Computed values

cubic La3Al in Pm-3m; MACE-MPA-0 (machine-learned potential); longitudinal speed of sound in a polycrystal: 3.379 km/s; transverse speed of sound in a polycrystal: 2.003 km/s; elastic Debye temperature: 210.5 K [measured: Debye temperature 160 K (single crystal, calorimetric, T^3 term of the low-temperature heat capacity in 5 T)]
rock-salt PbTe in Fm-3m; GFN1-xTB (tight binding); longitudinal speed of sound in a polycrystal: 4.198 km/s; transverse speed of sound in a polycrystal: 2.321 km/s; elastic Debye temperature: 247.3 K [measured: longitudinal speed of sound 2900 m/s (NaCl type), transverse speed of sound 1.6 km/s (NaCl type), Debye temperature 125 K (cubic, single crystal)]
cubic Fe (elemental iron) in Fm-3m; PET-OMat-S (machine-learned potential); longitudinal speed of sound in a polycrystal: 5.189 km/s; transverse speed of sound in a polycrystal: 3.335 km/s; elastic Debye temperature: 500.8 K [measured: Fe (Im-3m): Debye temperature 467 K (bulk Fe, approximate value); Fe (bcc, Im-3m): longitudinal speed of sound 5800 m/s; Fe (α, Im-3m): transverse speed of sound 3.24 km/s (298 K)]
cubic TaW2Mo in F-43m; PET-OMat-S (machine-learned potential); longitudinal speed of sound in a polycrystal: 4.963 km/s; transverse speed of sound in a polycrystal: 2.547 km/s; elastic Debye temperature: 333.9 K
cubic VMn3N in Pm-3m; SevenNet-l3i5 (machine-learned potential); longitudinal speed of sound in a polycrystal: 6.279 km/s; transverse speed of sound in a polycrystal: 3.781 km/s; elastic Debye temperature: 574.5 K
t-elemental selenium; GGA-PBEsol (remark: doubtful); longitudinal speed of sound in a polycrystal: 3.222 km/s; transverse speed of sound in a polycrystal: 1.919 km/s [measured: longitudinal speed of sound 3350 m/s, or 3.35 km/s (293 K); Se (amorphous): transverse speed of sound 0.96 km/s (290 K)]
Ca3ZnO4 in R-3m; LDA; longitudinal speed of sound in a polycrystal: 7.157 km/s; transverse speed of sound in a polycrystal: 3.733 km/s; elastic Debye temperature: 541.1 K
vacancy-ordered double perovskite cesium hexachlorotungstate(IV); MACE-MPA-0 (machine-learned potential); longitudinal speed of sound in a polycrystal: 1.705 km/s; transverse speed of sound in a polycrystal: 1.014 km/s; elastic Debye temperature: 103.3 K
B20 NiSi in P213; PET-OMat-S (machine-learned potential); longitudinal speed of sound in a polycrystal: 6.072 km/s; transverse speed of sound in a polycrystal: 2.509 km/s; elastic Debye temperature: 375.3 K [measured: NiSi (Pnma): Debye temperature 497 K (single crystal, calorimetric, T^3 term of the low-temperature specific heat)]
C15 MgZn2 in Fd-3m; SevenNet-0 (machine-learned potential); longitudinal speed of sound in a polycrystal: 3.698 km/s; transverse speed of sound in a polycrystal: 1.442 km/s; elastic Debye temperature: 189.7 K
monoclinic Ga5AlP4As2 in Cm; GGA-PBEsol; longitudinal speed of sound in a polycrystal: 5.807 km/s; transverse speed of sound in a polycrystal: 3.364 km/s; elastic Debye temperature: 403.1 K
L12 yttrium trialuminide; SevenNet-0 (machine-learned potential); longitudinal speed of sound in a polycrystal: 5.708 km/s; transverse speed of sound in a polycrystal: 2.921 km/s; elastic Debye temperature: 362.7 K
rock-salt gallium monoarsenide in Fm-3m; PET-MAD-S 1.6 (machine-learned potential); longitudinal speed of sound in a polycrystal: 4.502 km/s; transverse speed of sound in a polycrystal: 2.365 km/s; elastic Debye temperature: 295.8 K [measured: GaAs (F-43m): longitudinal speed of sound 5.12 km/s, transverse speed of sound 3.35 km/s (300 K), Debye temperature 344 K (0 K)]
Pt (platinum); PET-MAD-S 1.6 (machine-learned potential); longitudinal speed of sound in a polycrystal: 3.471 km/s; transverse speed of sound in a polycrystal: 1.171 km/s; elastic Debye temperature: 159.3 K [measured: longitudinal speed of sound 3.96 km/s (298 K), transverse speed of sound 1.67 km/s (298 K), Debye temperature 229 K (calorimetric, low-temperature limit)]
Sr2FeOsO6 in Fm-3m; PET-OMat-S (machine-learned potential); longitudinal speed of sound in a polycrystal: 6.038 km/s; transverse speed of sound in a polycrystal: 3.368 km/s; elastic Debye temperature: 480.7 K
double perovskite cesium sodium scandium chloride in Fm-3m; PET-OMat-S+D3(BJ) (machine-learned potential); longitudinal speed of sound in a polycrystal: 3.623 km/s; transverse speed of sound in a polycrystal: 2.088 km/s; elastic Debye temperature: 225.1 K